Within r2SCAN meta-GGA, V2Ru3Zn in P4/mmm, tetragonal (ε = -2.4% along [001], all other strain components zero) is found to have a softest optical mode frequency at q = 0 (negative if unstable) of 124.3 cm⁻¹. Ti6AuAs2 in P-62m, hexagonal was studied in PET-OMat-S (machine-learned potential), where its polycrystalline shear modulus in the Voigt-Reuss-Hill approximation equals 54.59 GPa, its Young's modulus (Voigt–Reuss–Hill average) equals 144.1 GPa, its second-order elastic constant C11 equals 213.2 GPa, its second-order elastic constant C12 equals 108.3 GPa, its second-order elastic constant C13 equals 100.8 GPa and its second-order elastic constant C33 equals 164.1 GPa. Within PBEsol on HSE06 bands + spin-orbit coupling, GaSi2HS in P3m1 is found to have a μ_e,∥c (300 K) of 348.9 cm²/(V s), a hole mobility μ_h at 300 K (averaged over directions) of 74.86 cm²/(V s), a μ_h in the basal plane at 300 K of 112.2 cm²/(V s) and a hole mobility along the c axis at 300 K of 0.077 cm²/(V s). Within DFT (PBEsol), KNaIn2Si2 in P4mm, tetragonal is found to have an E_f of 0.03 eV per atom. When unstrained TiSe (P63/mmc) is measured, the volume is 17.06 Å³/atom (diffraction). NiAs-type titanium monoselenide in P63/mmc, hexagonal ((11-20) biaxial strain, ε = -1%) was studied in PET-MAD-S 1.6 (machine-learned potential), where its volume equals 17.1 Å3/atom. Within r2SCAN meta-GGA, Sr4HfPbO8 in P2/m (+6.75% shear strain between [001] and [010]) is found to have a softest optical mode frequency at q = 0 (negative if unstable) of 22.86 cm⁻¹, a direction-averaged optical dielectric constant of 3.974 and a zero-frequency electronic refractive index (directional average) of 1.994. BaAg2Ga2 in I4/mmm was studied in DFT (PBEsol), where its softest optical mode frequency at q = 0 (negative if unstable) equals 29.12 cm⁻¹. YCuOTe in P4/nmm (at 5 GPa) was studied in AM05, where its softest optical mode frequency at q = 0 (negative if unstable) equals 67.07 cm⁻¹. Within r2SCAN meta-GGA, Ir5Pt in Cmmm, orthorhombic is found to have a softest optical mode frequency at q = 0 (negative if unstable) of 110.8 cm⁻¹. Within DFT (PBEsol), Mg2PtCu in Fm-3m, cubic is found to have a bulk modulus of 103 GPa. BaLaPt4 in F-43m, cubic was studied in HSE06 hybrid DFT (remark: doubtful: it includes the strain energy of another functional's geometry), where its E_f equals -1.01 eV per atom. fluorite-type PtIn2 ((111) biaxial strain, ε = +2.4%) was studied in LAK, where its density of states within about 0.2 eV of the Fermi energy equals 0.389 states/eV per atom, its avg. Fermi velocity v_F equals 11.18 10⁵ m/s and its average of the two in-plane principal stresses (tension taken as positive) equals 3.201 GPa. HfNbTi2N4 in Cmmm, orthorhombic was studied in PET-OMAD-S (machine-learned potential), where its polycrystalline shear modulus in the Voigt-Reuss-Hill approximation equals 149.8 GPa, its Young's modulus (Voigt–Reuss–Hill average) equals 380.3 GPa, its Voigt-Reuss-Hill Poisson ratio ν_VRH equals 0.269, its polycrystalline longitudinal elastic wave velocity v_l equals 7.429 km/s, its speed of sound (shear waves, polycrystal) equals 4.175 km/s and its Debye temperature Θ_D from the average sound velocity equals 637.4 K. Within PET-OMat-S (machine-learned potential), Hg3ZnSTe3 in Amm2 is found to have a bulk modulus of 38 GPa. Sr2SiGeN4 in I-4, tetragonal was studied in DFT (PBEsol), where its bulk modulus equals 127 GPa. Within N12-SX, InYTe2 in Cm, monoclinic is found to have a calculated VBM–CBM gap of 0.49 eV.